Computed values

Crystal & Symmetry & System & Theory & Remark & Calculated band gap [eV] & experiment \\
\hline
ordered Cd$_{0.4}$Zn$_{0.6}$S$_{0.4}$Se$_{0.6}$ & R3m, no. 160 & - & DFT-r2SCAN & - & 1.24 & - \\
RbCrSe2 & R3m & - & r2SCANh & - & 1.76 & - \\
SrAuAg$_2$ & R3m, no. 160 & - & DFT (LDA) & - & 0.00 & - \\
half-Heusler TiIrAs & - & (110) surface plane, thickness t = 6.2 Å & HISS+SOC & - & 0.37 & - \\
FeC$_6$Sn$_2$N$_6$ & P$\bar{3}$, no. 147 & 2D sheet, 2 monolayers & r2SCAN+D3(BJ) & - & 4.05 & - \\
ordered CaCuP$_{0.5}$As$_{0.5}$ & P$\bar{6}$m2, no. 187 & (11$\bar{2}$0) surface plane, thickness t = 6.1 Å & N12-SX & - & 1.17 & - \\
WMoSSe3 & Pm & sheet, 1 layer & DFT-r2SCAN & - & 1.61 & - \\
ordered In$_{0.2}$Ga$_{0.8}$P$_{0.2}$Sb$_{0.8}$ & R3m, no. 160 & (11$\bar{2}$0) surface plane, thickness t = 4.3 Å & DFT-HSE06 & - & 1.74 & - \\
TaTi$_2$O$_6$ & P4$_2$/mnm, no. 136 & (001) surface plane, thickness t = 13.4 Å & PBEsol+DMFT & - & 0.00 & - \\
IrPd$_2$Sn$_4$ & R$\bar{3}$m, no. 166 & (11$\bar{2}$0) surface plane, thickness t = 10.5 Å & DFT-HSE06 & - & 0.00 & - \\
LaCo$_2$Zn$_5$ & - & thin (010)-oriented layer, ~7 Å thick, indexed on the ordered crystal's axes, outermost Zn replaced by Ga & HSEsol & - & 0.00 & - \\
CoPbO6At & P312 & (11-20) surface, 7.8 Å film & DFT-PBEsol & doubtful: the cell isn't fully relaxed & 0.00 & - \\
SrS3 & P-421m & (100) surface, 6.7 Å film & mBEEF & - & 1.98 & - \\
double perovskite La$_2$ZnPtO$_6$ & - & - & vdW-DF & - & 1.78 & - \\
KGaPo$_2$ & I4/mcm, no. 140 & (101) surface plane, thickness t = 8.2 Å & HISS & - & 1.88 & - \\
calcium silicon nitride (CaSiN$_2$) & I$\bar{4}$2d, no. 122 & (110) surface plane, thickness t = 5.5 Å & HSEsol & - & 3.41 & bulk CaSiN2 (Pbca): optical gap 4.5 eV (at an unstated temperature, by diffuse reflectance) \\
NdScGe & I4/mmm, no. 139 & - & DFT-HSE06 & - & 0.00 & - \\
MnFe2Ni3 & P4/mmm & (101) surface, 7.2 Å film & DFT-PBEsol & doubtful & 0.00 & - \\
platinum monoboride (PtB) & - & thin (11$\bar{2}$0)-oriented layer, ~9 Å thick & DFT-HSE06 & - & 0.00 & - \\
KGaH$_2$ & Cmcm, no. 63 & (001) surface plane, thickness t = 13.5 Å & r2SCAN-L & - & 0.30 & - \\
Ga$_2$PBi & I$\bar{4}$2d, no. 122 & (110) surface plane, thickness t = 6.2 Å & DFT-HSE06 & - & 0.43 & - \\
CaPtAl2 & - & (11-20) film, about 9 Å thick (on the ordered crystal's own axes) & DFT-r2SCAN & - & 0.00 & - \\
Pt4In & - & (100) film, about 9 Å thick ({310} on the underlying cubic axes), with Ir for the outermost Pt & TM & - & 0.00 & - \\
YbAuSb & P6$_3$mc, no. 186 & - & DFT-HSE06 & - & 0.00 & - \\